Simulation summary

Calculations on Ba2BiSb2 (Immm, No. 71) with PBEsol+SOC yield a near-Fermi-level density of states (DOS, window half-width ≈ 0.2 eV) of 0.419 states/eV per atom.
When MgO (Fm-3m) is measured, the volume is 9.31 Å³/atom (296 K, diffraction). Calculations on SOD-magnesium monoxide with GGA-PBEsol yield a mean atomic volume of 14.5 A^3/atom.
With HSE, we obtain for Al4N2PAs (I-4) a theoretical minimum vertical band gap of 2.291 eV.
Calculations on Sn4S3Se3Te2 (P3m1, No. 156) with HSE (remark: doubtful: it includes the strain energy of another functional's geometry) yield a formation energy of -0.23 eV/atom.